In the lab, SrMgSnSe4 (Fdd2) shows a volume of 28.47 Å³/atom (293 K, diffraction). strontium magnesium tin selenide (SrMgSnSe₄) (Fdd2) was studied in vdW-DF3-opt2, where its volume equals 29 Å³ per atom.

In experiments on Zn (P63/mmc), the volume is 15.21 Å³/atom (diffraction). hcp zinc was studied in rVV10, where its volume equals 16 Å³ per atom.

Experiment gives CaSnO3 (Pnma) a volume of 12.42 Å³/atom (diffraction). Within r2SCAN, at 300 K with vibrations, perovskite calcium stannate is found to have a volume of 13 Å³ per atom.

Experimentally, YbAs (Fm-3m) has a volume of 23.12 Å³/atom (diffraction). ytterbium arsenide (YbAs) (Fm3̄m) was studied in PBE0, where its volume equals 25 Å³ per atom.